PET-OMAD-S (machine-learned potential) run on Pt-Ag-Sn compound PtAgSn6 [R-3, rhombohedral] finished: E_f = -0.10 eV per atom
DD-r2SCANH run on carbon dioxide phase III, under an applied pressure of 6 GPa finished: calculated VBM–CBM gap = 11.43 eV
DFT (r2SCAN) run on nickel molybdenum oxide Ni2Mo3O8 [P63mc, hexagonal], -2% equibiaxial strain in (0001) (remark: doubtful: this method may have relaxed the cell to another structure than the given one) finished: average DOS within approximately ±0.4 eV of the Fermi level = 0.231 states/eV per atom, electron spin polarization in an energy window around E_F = -75.43 %, maximum local spin moment = 1.645 μB, strain energy = 10.81 meV per atom, average in-plane stress (tensile positive) = -7.877 GPa [experimental value: unstrained Ni2Mo3O8 (hexagonal, polar honeycomb M2Mo3O8 type, P63mc): ordered moment = 1.1 μB (single crystal, for Ni, 2 K, single-crystal neutron diffraction)]
DFT-PBEsol run on V8Ta [I4/mmm], +1.5% biaxial strain in the (001) plane finished: atomic volume = 13.8 Å3/atom
hybrid DFT (HSE06) run on Cd6MgZnS6Se2 [Fmm2, orthorhombic], +3.6% equibiaxial strain in (010) finished: calculated lowest direct bandgap = 1.753 eV
revTPSS run on SrAgAs [P-6m2] finished: average DOS within approximately ±0.2 eV of the Fermi level = 0.194 states/eV per atom, mean carrier speed at the Fermi energy = 3.695 10⁵ m/s
DFT (r2SCAN) run on CdSiO3 [P21/c], +1% uniaxial strain along [010] finished: strain energy = 0.670 meV per atom, longitudinal stress in uniaxial tension (+) or compression (−) = 1.684 GPa
DFT (LDA) run on 1T-tantalum disulfide [P-3m1, trigonal] finished: bulk modulus = 66 GPa
PET-OMat-S (machine-learned potential) run on Ru-Ag-Co-Al compound RuAgCo2Al4 [I4/mmm, tetragonal] finished: atomic volume = 13.2 Å3/atom
DFT-PBEsol run on FeIr2Zn [P4/mmm], +2% biaxial strain in the (001) plane finished: net magnetic moment μ = 0.00 Bohr magnetons per atom
MS1 run on RuCuP [F-43m] finished: calculated VBM–CBM gap = 0.00 eV
DFT (r2SCAN) run on lead tin sulfide PbSn4S5 [R-3m, rhombohedral], +2.4% [0001] uniaxial strain finished: strain energy = 2.527 meV per atom, longitudinal stress in uniaxial tension (+) or compression (−) = 1.406 GPa
r2SCAN+D3(BJ) run on C6H5FN2 [P-1, triclinic], under an applied pressure of 3 GPa finished: atomic volume = 8.6 Å3/atom
DFT (r2SCAN) run on Ru-Co-Pt-Cu compound Ru2CoPt4Cu [P4/mmm, tetragonal], (001)-plane biaxial strain: -1.5%, cell clamped out of plane finished: net magnetic moment μ = 0.71 Bohr magnetons per atom
DFT-PBEsol run on tantalum selenide Ta2Se3 [P21/m, monoclinic], -3% equibiaxial strain in (001) finished: atomic volume = 18.7 Å3/atom
DFT-PBEsol run on barium hafnium zirconium oxide Ba6HfZr3O14 [Amm2, orthorhombic] (remark: doubtful) finished: orientationally averaged effective hole mass (harmonic average) = 1.429 mₑ
AM05 run on mercury chromium fluoride HgCrF6 [R-3, rhombohedral] finished: average DOS within approximately ±0.2 eV of the Fermi level = 0.802 states/eV per atom, electron spin polarization in an energy window around E_F = 100 %, maximum local spin moment = 1.858 μB
DFT (r2SCAN) run on palladium nickel germanide PdNi2Ge4 [R-3m, rhombohedral] finished: E_f = -0.24 eV per atom
DFT (r2SCAN) run on Ru-Al compound RuAl5 [P4/mmm, tetragonal] finished: calculated density = 4.299 g/cm3, ⟨d_NN⟩ = 2.668 Å, lattice parameter along the a axis = 3.000 Å, lattice parameter c = 10.12 Å, average distance from the Ru site to its 12 nearest neighbors = 2.690 Å
MACE-MPA-0 (machine-learned potential) run on Ir-Ni compound Ir3Ni [R-3m, rhombohedral] (remark: without LO-TO splitting) finished: highest optical phonon frequency at Γ = 225 1/cm
PET-MAD-S 1.6 (machine-learned potential) run on SbTlF6 [R-3, rhombohedral] finished: atomic volume = 18.1 Å3/atom
rVV10 run on C13H17F2N5O2Pt [P-1] finished: calculated lowest direct bandgap = 1.294 eV
vdW-DF-C09 run on Ti2NbNi3Cu3Al3 [Imm2, orthorhombic], under an applied pressure of 10 GPa finished: average DOS within approximately ±0.4 eV of the Fermi level = 0.359 states/eV per atom
DFT-PBEsol run on RuAuP [F-43m] finished: atomic volume = 15.3 Å3/atom